CdMgSSe (R3m)
functional: SevenNet-l3i5+D3(BJ) (machine-learned potential)
volume: 25.5 Å³ per atom

MgPbSSe (R3m, rhombohedral)
functional: SevenNet-0 (machine-learned potential)
elastic constant C44: 29.24 GPa

copper hafnium phosphide (Cu2HfP2) (P-3m1, trigonal), (0001)-oriented surface, 18.2 Å thick film
functional: r²SCAN
remark: doubtful: it includes the strain energy of another functional's geometry
surface energy: 0.71 J/m²

palladium(001) surface, 11.7 Å thick film
functional: revPBE
remark: doubtful: it includes the strain energy of another functional's geometry
surface energy: 1.37 J/m²
measured: Pd (fcc, Fm-3m): mean surface energy = 2.1 J/m²

tungsten disulfide (P6_3/mmc, hexagonal), neutral tungsten vacancy, 24-atom cell, W-rich growth conditions
functional: rev-vdW-DF2
remark: doubtful: it includes the strain energy of another functional's geometry
defect formation energy: 6.20 eV

ordered Al0.25In0.75Sb0.75As0.25 (R3m, rhombohedral)
functional: MACE-MPA-0 (machine-learned potential)
longitudinal speed of sound in a polycrystal: 3.719 km/s
transverse speed of sound in a polycrystal: 1.929 km/s
elastic Debye temperature: 200.9 K

ordered InSe0.5S0.5 (R3m, rhombohedral), 2D form, 1-layer slab
functional: PBE0@PBE
remark: doubtful
electron affinity: 3.78 eV

ordered Si0.5Ge0.5(010) surface (Imm2, orthorhombic), H-passivated thin film, t = 17.8 Å
functional: PBE
theoretical smallest direct gap: 0.920 eV

TaAsP (C2/m), (110) surface, 12.3 Å film
functional: PBE
work function: 5.03 eV

AgGaTe2 (I-42d)
functional: HSE06@PBE
theoretical band gap: 1.11 eV
measured: band gap = 1.32 eV (chalcopyrite, 298 K, direct)

pentatantalum trisilicide (Fmmm, orthorhombic), arsenic on the silicon site (9-fold site), 1 of 12 replaced
functional: PBEsol
density of states within about 0.4 eV of the Fermi level: 0.387 states/eV per atom

GaAlGeO5 (Pc, monoclinic)
functional: PBE
lattice constant a: 5.825 Å
lattice constant b: 8.140 Å
lattice constant c: 10.11 Å
density: 4.224 g/cm³
mean distance to the nearest neighbour: 1.810 Å
β of the conventional cell: 125.2 °

Ti2GeO6 (C222, orthorhombic)
functional: rigid-ion Morse (force field)
shear modulus (Hill average): 18.60 GPa
Young's modulus (Hill average): 52.48 GPa
highest zone-centre vibration of the computed cell: 1006 cm⁻¹

InGaSe2 (R3m), sheet, 1 layer
functional: LDA
remark: doubtful: it includes the strain energy of another functional's geometry
energy of formation: -0.45 eV per atom

ordered Mg2Sn0.5Si0.5O4 (F-43m, cubic), neutral magnesium vacancy, 28 atoms per supercell
functional: r²SCAN
mean outward shift of the defect site's first shell of neighbours: 0.137 Å
largest shift of a host atom: 0.233 Å

inverse perovskite Ba3PbO (Pm-3m, cubic)
functional: PBE
volume: 34.2 Å³ per atom
measured: volume = 32.54 Å³/atom (diffraction)

ordered NbAs0.5P0.5(100) surface (Imm2, orthorhombic), 10.2 Å thick film
functional: PET-OMAD-S (machine-learned potential)
surface energy: 2.49 J/m²

NiBrI (R3m, rhombohedral), neutral iodine-on-bromine antisite defect, 24 atoms per supercell
functional: rev-vdW-DF2
remark: doubtful
net spin moment of the cell: 0.001 μB

GaTeCl (Pnnm, orthorhombic), neutral hydrogen interstitial defect, relative to the pure elements, supercell of 24 atoms
functional: PBE+D3(BJ)
defect formation energy: 1.76 eV

PbSn3O8 (Cmmm), neutral Sn vacancy (site 2 of 2), 24-atom cell
functional: B3LYP
theoretical widest gap near the Fermi level: 0.618 eV
theoretical gap between filled and empty levels: 0.000 eV
net spin moment of the cell: 4 μB
largest spin moment on one atom: 0.563 μB

BiSbS2I2 (Pmc2_1, orthorhombic)
functional: PBE+D3(BJ)
volume: 29.2 Å³ per atom

ordered Al1.5Ga0.5NP (Pm, monoclinic)
functional: PBEsol
remark: doubtful
shear modulus (Hill average): 55.91 GPa
Young's modulus (Hill average): 144.6 GPa
Poisson's ratio (Hill average): 0.293
Vickers hardness (empirical estimate): 8.443 GPa
longitudinal speed of sound in a polycrystal: 7.544 km/s
transverse speed of sound in a polycrystal: 4.079 km/s

YB4 (P4/mbm), (100) surface, 7.0 Å film
functional: LDA
remark: doubtful
density of states within about 0.2 eV of the Fermi level: 0.183 states/eV per atom

Ge7Si3 (Cm), B substituting for Si (site 3 of 3), 1 in 9
functional: vdW-DF2
remark: doubtful: it includes the strain energy of another functional's geometry
substitution energy: 0.88 eV

ordered Mo0.25W0.75Te2 (Pm, monoclinic)
functional: optB88-vdW
density of states within about 0.4 eV of the Fermi level: 0.307 states/eV per atom

Os (P63/mmc), Ag substituting for Os, 1 in 36
functional: PBE
density of states within about 0.4 eV of the Fermi level: 0.610 states/eV per atom

TiTaRu2 intermetallic (P4/mmm, tetragonal), (110)-oriented surface, 6.6 Å thick film
functional: LDA
remark: doubtful: it includes the strain energy of another functional's geometry
surface energy: 2.89 J/m²

Sb2SeTe2 (R3m, rhombohedral), neutral antimony-on-tellurium antisite defect (3-fold site), 35 atoms per supercell
functional: r²SCAN+rVV10
theoretical gap between filled and empty levels: 0.000 eV

niobium diarsenide (C2/m, monoclinic)
functional: PBEsol
remark: doubtful: it includes the strain energy of another functional's geometry
energy of formation: -0.57 eV per atom

aluminum arsenide(110) surface, 4.0 Å thick film
functional: MS2
theoretical smallest direct gap: 2.592 eV
measured: bulk AlAs (F-43m): smallest direct gap = 3.0 eV (approximate)

CrAu4 (I4/m), (110) surface, 4.6 Å film
functional: RPBE
net moment: 0.83 μB per atom

YBi2O4Cl (P4/mmm, tetragonal), tin on the bismuth site, 1 of 8 replaced
functional: r²SCAN
net spin moment of the cell: 1 μB
largest spin moment on one atom: 0.411 μB